Computed values

We ran DFT-r2SCAN on CsCaAt3 (space group P63/mmc) (remark: without LO-TO splitting) and found that its highest phonon wavenumber at q = 0 (without LO–TO splitting) is 224 cm^-1.
When Hf3ZrN (space group Pm-3m) is calculated with DFT-r2SCAN (remark: without LO-TO splitting), the highest phonon wavenumber at q = 0 (without LO–TO splitting) is 468 cm^-1.
When trigonal SiC (space group P3m1) is calculated with PET-OMat-S (machine-learned potential) (remark: without LO-TO splitting), the highest phonon wavenumber at q = 0 (without LO–TO splitting) is 922 cm^-1. In the lab, SiC (3-layer polytype, F-43m) shows a highest zone-centre phonon of 795 cm⁻¹ (Raman).
We ran PET-OMat-S (machine-learned potential) on monoclinic IrRu2V3 (space group C2/m) (remark: without LO-TO splitting) and found that its highest phonon wavenumber at q = 0 (without LO–TO splitting) is 236 cm^-1.
We ran DFT-r2SCAN on Sc2Te2Se (space group Cc) (+1.5% shear strain between [010] and [001]) (remark: without LO-TO splitting) and found that its highest phonon wavenumber at q = 0 (without LO–TO splitting) is 275 cm^-1.
When CaCdF4 (space group I41/amd) (on the lattice of CaZnF4) is calculated with DFT-r2SCAN (remark: without LO-TO splitting), the highest phonon wavenumber at q = 0 (without LO–TO splitting) is 423 cm^-1.
When 1T-PtS2 (space group P-3m1) ((10-10) plane strained biaxially by -1.5%) is calculated with rVV10 (remark: without LO-TO splitting), the highest phonon wavenumber at q = 0 (without LO–TO splitting) is 323 cm^-1. In the lab, PtS2 (P-3m1) shows a highest zone-centre phonon of 343 cm⁻¹ (film, Raman).
We ran PET-OMAD-S (machine-learned potential) on orthorhombic CuIr3 (space group Pmmm) (remark: without LO-TO splitting) and found that its highest phonon wavenumber at q = 0 (without LO–TO splitting) is 222 cm^-1.